Simulation summary

Calculations on Hf$_2$TaTiO$_8$ [P$\bar{4}$m2, #115] with DFT (PBE) yield a maximum atom-resolved spin moment of 0.553 μ_B. With hybrid DFT (HSE06), we obtain for LaGdCuO$_4$ [I4mm, #107] a maximum atom-resolved spin moment of 6.860 μ_B. In experiments on CdCr2S4 (Fd-3m), the ordered moment is 3 μB (normal cubic spinel, single crystal, for Cr, 2 K, SQUID magnetometry). Calculations on cadmium chromium sulfide thiospinel with DFT (PBE) yield a maximum atom-resolved spin moment of 2.721 μ_B. Calculations on Sr$_5$NiSn$_3$O$_{12}$ [P31m, #157] with PBE+U yield a maximum atom-resolved spin moment of 1.690 μ_B. As measured, FeBO3 (R-3c) has an ordered moment of 4.7 μB (for Fe, at 77 K). Calculations on calcite-type FeBO3 [R-3c] with HSEsol (remark: not the ground state) yield a maximum atom-resolved spin moment of 4.120 μ_B. Measurements on MnTiO3 (R3c) at ambient pressure find an ordered moment of 3.9 μB (for Mn, at 2 K, by neutron diffraction). With DFT (PBEsol), we obtain for manganese titanate [R3c, #161] (under an applied pressure of 2.5 GPa) a maximum atom-resolved spin moment of 4.315 μ_B. With PBE+U, we obtain for Mn$_4$CrGaO$_7$ [P6$_3$/mmc, #194] a maximum atom-resolved spin moment of 4.560 μ_B. With PBE+U, we obtain for Cr$_2$MnF$_{12}$ [I$\bar{4}$2d, #122] a maximum atom-resolved spin moment of 4.620 μ_B. When KMnF3 (Pm-3m) is measured, the ordered moment is 5 μB (perovskite, for Mn). With PBE+U, we obtain for cubic perovskite potassium manganese fluoride [Pm$\bar{3}$m, #221] a maximum atom-resolved spin moment of 4.505 μ_B. Calculations on Tl$_2$Hf$_2$MnF$_{14}$ [C2/m, #12] with PBE+U yield a maximum atom-resolved spin moment of 4.690 μ_B. As measured, NaFeF3 (Pnma) has an ordered moment of 4.25 μB (for Fe, at 2 K, by neutron diffraction, on a powder). With PW91, we obtain for sodium iron trifluoride [Cmcm, #63] (AFM, alternating (010) planes) a maximum atom-resolved spin moment of 3.680 μ_B. When CrNiAs (P-62m) is measured, the ordered moment is 1.25 μB (powder, for Cr, neutron diffraction). Calculations on CrNiAs [P$\bar{6}$2m, #189] with DFT (r2SCAN) yield a maximum atom-resolved spin moment of 3.177 μ_B.